DFT results

r²SCAN+rVV10 run on (10-1)-oriented KNaHgSn surface (P2_1/m, No. 11) finished: WF = 2.3 eV
r²SCAN run on RbTiCdAs2 (Cmme, No. 67), nonmagnetic calculation finished: volume per atom = 27 Å^3/atom
PBEsol+DMFT at 600 K with a fixed double counting, paramagnetic run on ErCrCoSi2 (P4/nmm, No. 129), double counting: fixed, bands: pbesol, kelvin: 600 (remark: 4f levels left out; 4f moments left out) finished: band gap of the paramagnetic state from DMFT = 0.0 eV, DMFT mass enhancement = 3.10, DMFT Sommerfeld coefficient per mole of formula units = 39.5 mJ/(mol K²), long-lived local magnetic moment (DMFT) = 1.78 μ_B, instantaneous local moment (DFT+DMFT) = 2.66 μ_B
r²SCAN run on (101)-oriented TcNiSi2 surface (P2_1, No. 4), nonmagnetic calculation finished: surface energy = 1.8 J/m²
r²SCAN run on SrRh2Ge4 (P4/mmm) finished: volume per atom = 21 Å^3/atom
PBEsol run on VCo4H5 (I4/m, No. 87) finished: modulus of elasticity in shear = 134 GPa, modulus of elasticity = 340 GPa
derived from G0W0@HSE06 run on Cs10CrAs14O4I2 (P1, No. 1), start: HSE06 finished: G₀W₀ quasiparticle gap opening relative to HSE06 = 1.16 eV
r²SCAN run on Ti4Mn (I4/m, No. 87) finished: volume per atom = 16 Å^3/atom
r²SCAN run on MnFeCo2 (P4/mmm, No. 123) finished: site magnetic moment (max.) = 3.12 μ_B, saturation magnetisation μ_0M_s = 2.30 T, magnitude of the spin polarisation P at the Fermi energy = 46 %, energy gain of the FM state over the most stable alternative spin configuration = 191 meV per magnetic atom
r²SCAN+DMFT at 600 K with a fixed double counting run on ordered MnHg0.5Cd0.5 (Fm-3m, No. 225), double counting: fixed, bands: r2scan, kelvin: 600 finished: proportion of states on the magnetic ions at the poorer edge of the DMFT band gap, defined as 0 if the gap is absent or set by a broad band = 0.00 %, mean persistent Mn moment (DMFT) = 3.55 μ_B
r²SCAN run on (114)-oriented ordered BeTe0.75Se0.25 surface (P-4m2, No. 115) finished: valence band maximum below the vacuum level = 5.6 eV
r²SCAN run on LiFe2AlSi2 (P4mm, No. 99) finished: E_form = -0.1 eV/atom
r²SCAN+rVV10 run on LiMgCdAlTe4 (I-4, No. 82) finished: calculated direct gap Eg^dir = 2.50 eV
r²SCAN run on SrHI (P4/nmm, No. 129) finished: volume per atom = 27 Å^3/atom [observed: volume 26.91 Å³/atom (diffraction)]
r²SCAN run on MnCo3 (P6_3/mmc, No. 194) finished: site magnetic moment (max.) = 3.37 μ_B, saturation magnetisation μ_0M_s = 2.22 T, magnitude of the spin polarisation P at the Fermi energy = 71 %, energy gain of the FM state over the most stable alternative spin configuration = 38 meV per magnetic atom [observed: Co0.75Mn0.25 (alloy, Fm-3m): ordered moment 0.6 μB (for Co, average moment), saturation moment per atom 0.5 μB (magnetisation)]
r²SCAN+rVV10 run on GaSiAsO5 (Cmcm, No. 63) finished: E_form = -2.0 eV/atom